Computed values

At the RPBE level, MoPRh (space group Pnma) (compare: mixture) shows a RPBE equilibrium volume of 13.95 A^3/atom and an energy of formation E$_{f}$ at the RPBE level of -0.579 eV per atom. As measured, IrGa3 (P42/mnm) has a formation enthalpy of -0.427 eV/atom (298 K, direct synthesis calorimetry). At the RPBE level, IrGa3 (space group P42/mnm) (compare: mixture) shows a RPBE equilibrium volume of 18.55 A^3/atom and an energy of formation E$_{f}$ at the RPBE level of -0.341 eV per atom.